{"compound": "NbZrAlN3", "space_group": "I4mm", "method": "DFT-r2SCAN", "DOS near EF (about ±0.4 eV) [states/eV per atom]": 0.264}
{"compound": "cubic BaTiO3", "method": "DFT-PBEsol", "remark": "doubtful", "mh* (harmonic average over directions) [m_e]": 1.129}
{"compound": "In2GaAlS6", "space_group": "P-6m2", "method": "vdW-DF-C09", "volume [A^3/atom]": 21.2}
{"compound": "Cu2CoAl", "space_group": "P-3m1", "system": "+1.5% uniaxial strain along [0001]", "method": "PET-OMat-S (machine-learned potential)", "volume [A^3/atom]": 12.5}
{"compound": "Pb2Si6C5Ge3", "space_group": "P3m1", "method": "rev-vdW-DF2", "volume [A^3/atom]": 15.9}
{"compound": "Pr2CN2O2", "space_group": "P-3m1", "method": "DFT-PBEsol", "theoretical energy band gap [eV]": 0.00}
{"compound": "W2Co3Ag", "space_group": "R-3m", "method": "MACE-MPA-0 (machine-learned potential)", "volume [A^3/atom]": 13.3}
{"compound": "NaLiMn2O4", "space_group": "P2", "method": "DFT-PBEsol", "min. O–1NN distance [Å]": 1.879, "largest O–ligand distance in the first coordination shell [Å]": 2.342}
{"compound": "CaMg2Sb2", "space_group": "P-3m1", "method": "DFT-PBE", "unit-cell edge length a [Å]": 4.688, "c [Å]": 7.584, "mass density [g/cm3]": 3.822, "mean nearest-neighbour (NN) spacing [Å]": 2.951, "measured": "a = 4.66, c = 7.58 Å (diffraction), density = 3.95 g/cm³ (Al2CaSi2 type, direct density measurement)"}
{"compound": "NiCr2O4", "space_group": "Fd-3m", "method": "BLYP", "net spin moment [μB per atom]": 0.57, "measured": "saturation moment per atom = 0.043 μB (spinel)"}
{"compound": "WSiC2", "space_group": "Pmn2_1", "method": "DFT-PBEsol", "largest C–ligand distance in the first coordination shell [Å]": 2.124}
{"compound": "Mg3Zn2S5", "space_group": "Immm", "system": "-1% uniaxial strain along [010]", "method": "DFT-PBEsol", "unit-cell edge length a [Å]": 3.629, "unit-cell edge length b [Å]": 5.071, "c [Å]": 18.12, "mass density [g/cm3]": 3.626, "mean nearest-neighbour (NN) spacing [Å]": 2.523, "min. Mg–1NN distance [Å]": 2.535}
{"compound": "ZnZr2NiIn", "space_group": "Cmmm", "method": "DFT (LDA)", "DOS near EF (about ±0.2 eV) [states/eV per atom]": 0.602}
{"compound": "Zn2SnGeO6", "space_group": "R3", "system": "+0.8% biaxial strain in the (10-10) plane", "method": "rigid-ion Morse (force field)", "strain-induced change in total energy [meV/atom]": 1.592, "⟨σ∥⟩ (tension positive) [GPa]": 3.097}
{"compound": "PbSn3O4", "system": "atomically thin sheet", "method": "HSE06@PBE", "theoretical energy band gap [eV]": 3.63}
{"compound": "Ca3Ag3AsP2", "space_group": "P-62c", "method": "DFT (LDA)", "remark": "doubtful: it includes the strain energy of another functional's geometry", "formation energy [eV per atom]": -0.84}
{"compound": "SrCa", "space_group": "Pmma", "method": "DFT-r2SCAN", "formation energy [eV per atom]": 0.02}
{"compound": "WMoN2", "space_group": "P-3m1", "method": "PET-OMAD-S (machine-learned potential)", "remark": "doubtful: the cells may differ in a second way, such as a distortion that only some of them made, so their differences needn't come from the stated change", "relative energy vs. Cm ordering [meV/atom]": 11.33}
{"compound": "NbMo3Se8", "space_group": "Pmm2", "system": "+3% uniaxial strain along [001]", "method": "r2SCAN+D3(BJ)", "unit-cell edge length a [Å]": 3.323, "unit-cell edge length b [Å]": 12.79, "c [Å]": 5.968, "mass density [g/cm3]": 6.629, "mean nearest-neighbour (NN) spacing [Å]": 2.541, "min. Nb–1NN distance [Å]": 2.564}
{"compound": "AuScF4", "space_group": "Cmmm", "method": "PBE+D3(BJ)", "average electron effective mass [m_e]": 0.75}
{"compound": "rutile-type NiF2", "method": "DFT-PBE", "largest local spin magnetic moment μ_spin [μ_B]": 1.616, "measured": "ordered moment = 2 μB (rutile, for Ni)"}
{"compound": "CoNi4Si10", "space_group": "R-3m", "method": "LAK", "volume [A^3/atom]": 13.1}
{"compound": "CaCuO2", "space_group": "P4/mmm", "method": "DFT (LDA)", "volume [A^3/atom]": 11.1}
{"compound": "HgZnTe2", "space_group": "R3m", "system": "+2% biaxial strain in the (0001) plane", "method": "DFT-PBEsol", "(0001) out-of-plane strain [%]": -1.435}